Computed values

DFT (PBE) gives Sc$_2$GeSiO$_7$ (Cm) (+2.4% biaxial strain in the (010) plane) a cell length a of 6.721 Å, a b-axis length of 8.474 Å, a cell parameter along the c axis of 4.979 Å, a ρ$_{calc}$ of 3.634 g/cc, a mean nearest-neighbor separation of 1.773 Å and a shortest Si–neighbor distance in the first coordination shell of 1.633 Å.
DFT (PBE) predicts that InBP$_2$ (R3m) (-1% biaxial strain in the (0001) plane) has a cell length a of 3.646 Å, a cell parameter along the c axis of 18.99 Å, a ρ$_{calc}$ of 4.274 g/cc, a mean nearest-neighbor separation of 2.130 Å, a shortest In–neighbor distance in the first coordination shell of 2.445 Å and a maximum first-shell bond length around indium of 2.540 Å.
DFT (PBEsol) gives Zr$_3$CN (R$\bar{3}$) (-1% biaxial strain in the (0001) plane) a cell length a of 5.595 Å, a cell parameter along the c axis of 15.91 Å, a ρ$_{calc}$ of 6.924 g/cc, a mean nearest-neighbor separation of 2.258 Å, a shortest C–neighbor distance in the first coordination shell of 2.266 Å and a maximum first-shell bond length around carbon of 2.306 Å.
DFT (PBE) predicts that Pt5Ni3 (Cmm2) has a cell length a of 5.451 Å, a b-axis length of 7.620 Å, a cell parameter along the c axis of 5.426 Å, a ρ$_{calc}$ of 16.97 g/cc, a mean nearest-neighbor separation of 2.627 Å and a shortest Ni–neighbor distance in the first coordination shell of 2.581 Å.
As measured, PbNb0.5Fe0.5O3 (alloy, rhombohedral perovskite, R3m) has a density of 8.47 g/cm³ (ceramic, 298 K, X-ray density, X-ray diffraction). DFT (PBEsol) gives Pb$_2$FeNbO$_6$ (Pmm2) (no spin) a cell length a of 3.926 Å, a b-axis length of 7.767 Å, a cell parameter along the c axis of 3.953 Å, a ρ$_{calc}$ of 9.081 g/cc and a mean nearest-neighbor separation of 2.042 Å.
In experiments on YSi (Cmcm), a = 4.251, b = 10.526, c = 3.826 Å (on the paper's own axes). In experiments on unstrained YSi (Cmcm), the density is 4.53 g/cm³ (X-ray). DFT (PBE) gives CrB-type yttrium monosilicide (+2.4% biaxial strain in the (100) plane) a cell length a of 4.215 Å, a b-axis length of 10.81 Å, a cell parameter along the c axis of 3.929 Å, a ρ$_{calc}$ of 4.340 g/cc, a mean nearest-neighbor separation of 2.760 Å and a shortest Si–neighbor distance in the first coordination shell of 2.554 Å.
In the lab, NiFe (tetrataenite, P4/mmm) shows a density of 8.28 g/cm³. DFT (PBE) gives NiFe (P2/m) a cell length a of 4.392 Å, a b-axis length of 2.514 Å, a cell parameter along the c axis of 8.332 Å, a ρ$_{calc}$ of 8.392 g/cc, a mean nearest-neighbor separation of 2.493 Å and a conventional unit cell angle β of 99.75 °.
DFT (PBEsol) gives Pd$_3$Cd$_3$Sb$_2$ (Pm) a cell length a of 5.422 Å, a b-axis length of 4.474 Å, a cell parameter along the c axis of 6.591 Å, a ρ$_{calc}$ of 9.726 g/cc, a mean nearest-neighbor separation of 2.740 Å and a conventional unit cell angle β of 106.0 °.
DFT (PBEsol) predicts that RhPd (P4/mmm) (-1.2% uniaxial strain along [110]) has a cell length a of 2.702 Å, a cell parameter along the c axis of 3.824 Å, a ρ$_{calc}$ of 12.45 g/cc, a mean nearest-neighbor separation of 2.693 Å, a shortest Rh–neighbor distance in the first coordination shell of 2.693 Å and a maximum first-shell bond length around rhodium of 2.713 Å.
PBE+U gives V4AuO10 (C2/m) a cell length a of 20.37 Å, a b-axis length of 3.675 Å, a cell parameter along the c axis of 9.940 Å and a conventional unit cell angle β of 95.00 °.
In the lab, Na2Ge2Se5 (Cmcm) shows a = 13.507, b = 13.363, c = 11.034 Å (diffraction, on the paper's own axes). In the lab, unstrained Na2Ge2Se5 (orthorhombic, first modification) shows a density of 4.07 g/cm³ (X-ray density). DFT (PBEsol) gives Na$_2$Ge$_2$Se$_5$ (Cmcm) (-1.6% uniaxial strain along [010]) a cell length a of 13.44 Å, a b-axis length of 13.16 Å, a cell parameter along the c axis of 11.00 Å, a ρ$_{calc}$ of 4.004 g/cc, a mean nearest-neighbor separation of 2.489 Å and a shortest Se–neighbor distance in the first coordination shell of 2.304 Å.
r2SCAN meta-GGA gives Cd$_3$B$_2$Ge$_3$C$_2$ (P$\bar{6}$m2) a cell length a of 3.601 Å, a cell parameter along the c axis of 13.91 Å, a ρ$_{calc}$ of 6.386 g/cc, a mean nearest-neighbor separation of 2.204 Å, a shortest B–neighbor distance in the first coordination shell of 2.175 Å and a maximum first-shell bond length around boron of 2.175 Å.